Computed values

Compound, Symmetry, System, Theory, Remark, Result, measured
C₂GaMn₂Ti, P6₃/mmc, -, GGA-PBEsol, -, largest spin polarisation along any direction of a current that phonons alone scatter 0.00 %; size of the mean spin polarisation of a current that phonons alone scatter 0.00 %; phonon-limited resistivity at 300 K along the best direction 26.09 μΩ cm, -
Ag₂GaInTe₄, I4̄, "temperature: 300, mass of: Ag, mass: 63.5", "Boltzmann equation in r2SCAN+rVV10, with Ag's mass set to 63.5", -, "share of the lattice thermal conductivity that is tunnelling between modes at 300 K by the Boltzmann equation in r2SCAN, with one element's mass changed 5.12 %; share of the heat-carrying phonons' scattering that is by four-phonon collisions at 300 K by the Boltzmann equation in r2SCAN, with one element's mass changed 28.0 %; free path beyond which half of the heat is carried at 300 K by the Boltzmann equation in r2SCAN, with one element's mass changed 47.7 nm; lattice thermal conductivity along a at 300 K by the Boltzmann equation in r2SCAN, with one element's mass changed 1.89 W/(m K); lattice thermal conductivity along b at 300 K by the Boltzmann equation in r2SCAN, with one element's mass changed 1.89 W/(m K); lattice thermal conductivity along c at 300 K by the Boltzmann equation in r2SCAN, with one element's mass changed 1.74 W/(m K)", -
monoclinic Al₂O₄Sr, -, -, r2SCANh, -, "electronic permittivity 2.69; lowest optical vibration at Γ 72 cm⁻¹; highest vibration at Γ, with the longitudinal shift 949 cm⁻¹", -
Ca3NF3, Pm-3m, (100) surface, r2SCAN+rVV10, -, surface energy 0.70 J/m2, -
B₄DyIr₆, P6/mmm, -, r²SCAN, 4f moments left out, net moment 0.00 μB/atom, -
NaTl, Cmcm, (001) surface, r2SCAN+rVV10, -, surface energy 0.41 J/m2, -
Sc6Ni2Pd, Immm, -, r²SCAN, -, ratio of the second-greatest to the greatest of the three principal plasma energies 0.95; share of sunlight that a flat surface absorbs 43 %; transmittance of daylight through a film 10 nm thick 27 %; plasmonic quality −ε1/ε2 at 250 nm 0.287; reflectance at 250 nm 42 %; contrast of the reflectance between polarisations at 250 nm 8 points, -
La4MgMo2O12, C2/m, -, r²SCAN, -, density 5.76 g/cm³; energy above competing phases 96 meV/atom; cohesive energy 6.38 eV/atom, -
ordered chalcopyrite P₂SnZn, -, (211) surface, r²SCAN, -, surface energy 0.85 J/m2, -
γ-Bi₂O₆W, -, -, HSE06, -, calculated band gap 3.37 eV, -
topaz-type Al₂F₂GeO₄, -, -, r²SCAN, -, lattice thermal conductivity in its best direction at 300 K by the Boltzmann equation in r2SCAN 22.31 W/(m K), -
LiInGe2Se6, Cc, -, HSEsol, -, volume 27.1 Å³/atom, -
Ga₄Ge₂LaRh, R3̄m, -, r²SCAN, -, density 6.84 g/cm³; energy above competing phases 111 meV/atom; states at Fermi level 0.34 per eV per atom, -
Ba₆Bi₃O, Cmc2₁, -, r2SCAN+rVV10, -, density 5.37 g/cm³; energy above competing phases 120 meV/atom; cohesive energy 3.78 eV/atom; states at Fermi level 0.28 per eV per atom, -
Ho₂O₂Se, P3̄m1, -, HSE06, -, volume 16.9 Å³/atom, volume = 16.98 Å³/atom (diffraction)
AuInY, P6̄2m, -, r²SCAN, -, bulk modulus 93 GPa, -
tau4-Al₃FeSi₂, Pbcn, "(110) surface, spin-unpolarized", r²SCAN, -, surface energy 1.32 J/m2, -
In₅La₃O₁₂, Ia3̄d, -, HSE06, -, calculated band gap 3.67 eV, -
Ba₁₂CuPd₅, C2/m, -, linear response in r2SCAN, -, electron-phonon coupling λ in r2SCAN 0.21, -
CaF₉KV₂, C222₁, -, "PBEsol+U, on the structure from r2SCAN+U", -, electronic permittivity 2.44, -
NaInS2, I-42d, -, r2SCAN's bands fitted to HSE06's (with spin-orbit coupling), -, "band gap of the bands used, in HSE06 with spin-orbit coupling 3.02 eV", -
B₂OsTb, Pnma, (011) surface, r²SCAN, -, work function 2.37 eV, -
Cu₂S₃SeSiZn, Cm, -, DD-r2SCANH with spin-orbit coupling, -, calculated band gap 2.48 eV, -
CaGa₂Te₄, I422, -, r²SCAN, -, energy of formation -0.80 eV/atom, -
Ca₂Ga₂O₅, Pbca, -, r²SCAN, -, free path beyond which half of the heat is carried at 300 K by the Boltzmann equation in r2SCAN 35.3 nm; share of the heat-carrying phonons' scattering that is by four-phonon collisions at 300 K by the Boltzmann equation in r2SCAN 11.7 %, -
Ge₃Ta₅, I4/mcm, (114) surface, r²SCAN, -, surface energy 2.25 J/m2, -
Mg₂Na₂O₃, P2₁/c, (011) surface, r²SCAN, -, surface energy 1.05 J/m2, -
Na₂O₆TeZr, P2₁/c, -, HSE06, -, calculated band gap 4.68 eV, -
Cu₃MgO₁₄V₄, P1, -, r2SCAN+U+rVV10, -, bulk modulus 65 GPa, -
Al₂Pd, Fm3̄m, -, r²SCAN, -, "resistivity at 300 K of a square wire 8 nm wide in r2SCAN, with any correction for spin-orbit coupling 15.9 μΩ cm; Drude lifetime of the electrons at 300 K in r2SCAN, with any correction for spin-orbit coupling 10.5 fs; phonon-limited resistivity at 77 K by Ziman's formula in r2SCAN, with any correction for spin-orbit coupling 0.90 μΩ cm; plasma energy in r2SCAN, with any correction for spin-orbit coupling 8.54 eV; rise of the phonon-limited resistivity with temperature at 300 K 0.375 % per K; ratio of the highest to the lowest resistivity by direction in r2SCAN, with any correction for spin-orbit coupling 1.00", -
BaCdRh, Pnma, -, r²SCAN, -, net moment 0.00 μB/atom, -
Mg₃O₄Zn, Cm, -, HSE06, -, volume 11.8 Å³/atom, -